HISS gives scheelite-type barium molybdate (r2SCAN-optimized structure) a calculated smallest direct gap of 6.31 eV. In experiments on it, the optical gap is 4.5 eV (scheelite, powder, ball-milled 5 h at 500 rpm, crystallite size 24 nm, UV-Vis absorption).
r2SCAN0 gives HgCl2 in Pnma a calculated smallest direct gap of 5.28 eV. Measurements on HgCl2 (Pnma) find a band gap of 4.4 eV.
r2SCAN0 gives silver chromate in #62 a calculated smallest direct gap of 3.90 eV.
r2SCANh predicts that half-Heusler yttrium platinum antimonide (r2SCAN-optimized structure) has a calculated smallest direct gap of 0.87 eV. Experiment gives YPtSb (F-43m) a band gap of 0.16 eV (high-temperature resistivity).